compound & space group & case & theory & remark & highest zone-center phonon frequency [cm-1] & experimental value \\
\hline
trigonal HfSSe & #156 & biaxial ε$_{∥}$ = -2.4%, (0001) plane & rev-vdW-DF2 & without LO-TO splitting & 336 & - \\
Pb2CdSnTe4 & R3m & -1% uniaxial strain along [0001] & DFT (PBEsol) & without LO-TO splitting & 129 & - \\
monoclinic SnCsFBr$_{2}$ & #11 & under an applied pressure of 6 GPa & HSE03+SOC & without LO-TO splitting & 452 & - \\
rhombohedral MgSrNBr & #166 & - & DFT-LDA & without LO-TO splitting & 520 & - \\
wurtzite CdS & P63mc & -2.25% uniaxial strain along [1-100], other dimensions held & PET-OMAD-S (machine-learned potential) & without LO-TO splitting & 305 & CdS (F-43m): highest zone-centre phonon = 246 cm⁻¹ (film, 4.1 nm, 100 K, in situ resonant Raman) \\
tetragonal CoRuZrSi$_{2}$ & #119 & - & SevenNet-0 (machine-learned potential) & without LO-TO splitting & 463 & - \\
rhombohedral Ag$_{6}$P$_{2}$O$_{6}$SeS & #146 & - & DFT (PBEsol) & without LO-TO splitting & 1026 & - \\
BaAuAgGe2 & I-4m2 & - & PET-OMat-S (machine-learned potential) & without LO-TO splitting & 164 & - \\
rhombohedral PbSn$_{4}$SeTe$_{4}$ & #160 & - & SevenNet-0 (machine-learned potential) & without LO-TO splitting & 148 & - \\
LiAuO2 & C2/m & - & SevenNet-l3i5+D3(BJ) (machine-learned potential) & without LO-TO splitting & 559 & - \\
orthorhombic ordered Cd$_{0.25}$Zn$_{0.75}$Se$_{0.75}$Te$_{0.25}$ & #25 & - & r2SCAN meta-GGA & without LO-TO splitting & 221 & - \\
orthorhombic Be$_{3}$MgS$_{2}$Te$_{2}$ & #38 & - & PET-OMAD-S (machine-learned potential) & without LO-TO splitting & 543 & - \\
Ti3NbN4 & I4/mmm & - & PET-OMAD-S (machine-learned potential) & without LO-TO splitting & 597 & - \\
cubic cadmium(II) fluoride & - & -2.25% axial strain in the [111] direction & r2SCAN meta-GGA & without LO-TO splitting & 318 & unstrained CdF2 (Fm-3m): highest zone-centre phonon = 315 cm⁻¹ (300 K, Raman scattering) \\
wurtzite gallium(III) arsenide & - & - & GFN1-xTB (tight binding) & without LO-TO splitting & 216 & GaAs (P63mc): highest zone-centre phonon = 267 cm⁻¹ (nanostructure, Raman scattering at room temperature) \\
Co6Zn3Si2Ge & Cmmm & +2% biaxial strain in the (001) plane & r2SCAN meta-GGA & without LO-TO splitting & 359 & - \\
CuAlI4 & I-4 & - & PET-OMat-S+D3(BJ) (machine-learned potential) & without LO-TO splitting & 322 & - \\
tetragonal aluminium telluride & #109 & - & DFT-LDA & without LO-TO splitting & 396 & - \\
tetragonal HgCuAgGeSe$_{4}$ & #82 & biaxial ε$_{∥}$ = +0.5%, (100) plane & DFT (PBEsol) & without LO-TO splitting & 255 & - \\
zincblende indium(III) nitride & - & - & r2SCAN meta-GGA & without LO-TO splitting & 459 & InN (F-43m): highest zone-centre phonon = 457 cm⁻¹ (film, Raman scattering) \\
triclinic PbSnCd$_{2}$PSb$_{3}$ & #1 & - & DFT-LDA & without LO-TO splitting & 302 & - \\
orthorhombic tridymite (SiO2) & C2221 & +0.8% uniaxial strain along [100] & r2SCAN meta-GGA & without LO-TO splitting & 1260 & unstrained SiO2 (rutile (stishovite), P42/mnm): highest zone-centre phonon = 967 cm⁻¹ (Raman scattering) \\
rhombohedral Mg$_{7}$S$_{2}$Se$_{3}$Te$_{2}$ & #160 & biaxial ε$_{∥}$ = +1%, (0001) plane & r2SCAN meta-GGA & without LO-TO splitting & 386 & - \\
epsilon-indium monoselenide & - & +1.6% axial strain in the [0001] direction & rVV10 & doubtful: differences from other cells or methods may come from unequal k-meshes, smearings or other settings; without LO-TO splitting & 211 & unstrained InSe (P-6m2): highest zone-centre phonon = 226 cm⁻¹ (Raman scattering) \\